{"compound": "magnesium cadmium zinc sulfide (MgCdZn₂S₄)", "space_group": "P3m1, #156", "system": "-2% biaxial strain in the (0001) plane", "method": "HSE06 hybrid DFT", "calculated band gap [eV]": 2.62}
{"compound": "chalcopyrite AgAlSe₂", "space_group": "I4̄2d, #122", "method": "HSE06 hybrid DFT", "calculated band gap [eV]": 2.18, "experimental value": "band gap = 2.55 eV"}